DFT results

Calculations on a sheet of BN (space group P-6m2) (1 layer) with DFT-LDA yield a calculated band gap of 4.53 eV. Experiment gives BN (P-6m2) an optical gap of 5.83 eV (film, 1 layer, UV-vis absorption). With RPBE, we obtain for a thin film exposing the (11-20) face of PdAu (~8 Å slab cut parallel to the {110} planes of the cubic parent structure) a calculated band gap of 0.00 eV. With r²SCAN+D3(BJ), we obtain for a (110)-oriented surface of rock-salt MgS (space group Fm-3m, No. 225) (7.3 Å thin film) a calculated band gap of 2.39 eV. Calculations on a (111)-oriented surface of cubic Cu2O (space group Pn-3m, No. 224) (7.5 Å thin film) with GGA-PBE yield a calculated band gap of 0.57 eV. Experiment gives bulk Cu2O (Pn-3m) a band gap of 2.17 eV (300 K, direct). Calculations on tetragonal Hf2ZrTiO8 (space group I-4, No. 82) with GGA-PBEsol yield a calculated band gap of 3.40 eV. Calculations on zinc-blende AlAs (space group F-43m) with GW (G0W0@PBE) yield a calculated band gap of 1.94 eV. As measured, AlAs (F-43m) has a band gap of 2.16 eV (298 K). Calculations on rhombohedral WRu (space group R-3m, No. 166) with GGA-PBEsol yield a calculated band gap of 0.00 eV. In experiments on WRu (phase not stated), the band gap is 0 eV (a metal, no gap). Calculations on a sheet of InTaS2Se2 (space group Pm) (3 layers) with DFT-LDA yield a calculated band gap of 0.00 eV. Calculations on orthorhombic HfSnS4 (space group Imma, No. 74) with HSE yield a calculated band gap of 1.22 eV. With r²SCAN, we obtain for a (100)-oriented surface of orthorhombic MgZnO2 (space group Cmmm, No. 65) (11.6 Å thin film) a calculated band gap of 0.00 eV. Experiment gives MgZnO2 (alloy, P63mc) a band gap of 4.5 eV (film). With PBE+D3(BJ), we obtain for the (001) surface of CsI3 (space group Pnma) (15.7 Å film) a calculated band gap of 1.94 eV. In the lab, bulk CsI3 (Pnma) shows a band gap of 1.79 eV (single crystal). With HSE, we obtain for the (10-10) surface of wurtzite AlP (space group P63mc) (13.4 Å film) a calculated band gap of 2.48 eV. Measurements on bulk AlP (zincblende, F-43m) find a band gap of 2.45 eV (298 K, indirect).